When ordered Sn0.5Ge0.25Si0.25 (space group I-42d, #122) is calculated with evGW0 from r2SCAN, the Eg^dir (evGW₀) is 0.57 eV.
When LiNbO2 (space group P63/mmc) is calculated with evGW0 from r2SCAN, the Eg^dir (evGW₀) is 2.54 eV.
We ran evGW0 from r2SCAN on SrZnAs2O7 (space group P21/c, #14) and found that its Eg^dir (evGW₀) is 6.72 eV.
When ordered GaSb0.5P0.5 (space group I-42d, #122) is calculated with evGW0 from r2SCAN, the Eg^dir (evGW₀) is 1.68 eV.
We ran evGW0 from r2SCAN on NaAg23S8F8 (space group P1, #1) and found that its Eg^dir (evGW₀) is 1.57 eV.
When MgZnTeSe (space group R3m) is calculated with evGW0 from r2SCAN, the Eg^dir (evGW₀) is 3.23 eV.
When Mg3In2Cl8 (space group C2/m, #12) is calculated with evGW0 from r2SCAN, the Eg^dir (evGW₀) is 6.37 eV.
When Ag2CdSiSe3S (space group Cm, #8) is calculated with evGW0 from r2SCAN, the Eg^dir (evGW₀) is 1.91 eV.
We ran evGW0 from r2SCAN on ordered RuSe0.5S1.5 (space group P21, #4) and found that its Eg^dir (evGW₀) is 1.15 eV.
Measurements on PdS (P42/m) find an optical gap of 1.6 eV (at an unstated temperature). We ran evGW0 from r2SCAN on vysotskite (PdS) (space group P42/m) and found that its Eg^dir (evGW₀) is 0.82 eV.
When Sc2Ti2O7 (space group C2/m) is calculated with evGW0 from r2SCAN, the Eg^dir (evGW₀) is 6.58 eV.
We ran evGW0 from r2SCAN on ordered CdSe0.2S0.8 (space group R3m, #160) and found that its Eg^dir (evGW₀) is 2.12 eV.